Computed values

compound, space group, case, functional, remark, highest phonon wavenumber at q = 0 (without LO–TO splitting) [cm⁻¹], measured
LaO6SbZn2, "R-3, #148", -, MACE-MPA-0 (machine-learned potential), without LO-TO splitting, 638, -
spinel tricobalt tetrasulfide, -, -, MACE-MPA-0 (machine-learned potential), without LO-TO splitting, 381, "Co3S4 (cubic thiospinel, Fd-3m): highest zone-centre phonon = 389 cm⁻¹ (film, Raman spectroscopy)"
Hf3Si8Zr, "Amm2, #38", -, SevenNet-l3i5 (machine-learned potential), without LO-TO splitting, 411, -
STe4Zn5, "R3m, #160", -, Stillinger-Weber (force field), without LO-TO splitting, 399, -
As2Ga3InN2, "Amm2, #38", -, PET-OMat-S (machine-learned potential), without LO-TO splitting, 458, -
CuTi, "C2/m, #12", -, SevenNet-0 (machine-learned potential), without LO-TO splitting, 254, -
MoO9W2, "Cmmm, #65", -, DFT-PBEsol, without LO-TO splitting, 964, -
purple plague (AuAl2), -, -0.75% uniaxial strain along [001], DFT-PBE, without LO-TO splitting, 262, -
Y2RuAlO6, Fm-3m, -, PET-OMat-S (machine-learned potential), without LO-TO splitting, 867, -
LaLuO2S, "P3m1, #156", -0.75% biaxial strain in the (0001) plane, DFT-PBE, without LO-TO splitting, 671, -
rock-salt ScP, Fm-3m, at 4 GPa, DFT-PBEsol, without LO-TO splitting, 345, -
Al2CoPt, "Fm-3m, #225", -, MACE-MPA-0 (machine-learned potential), without LO-TO splitting, 305, -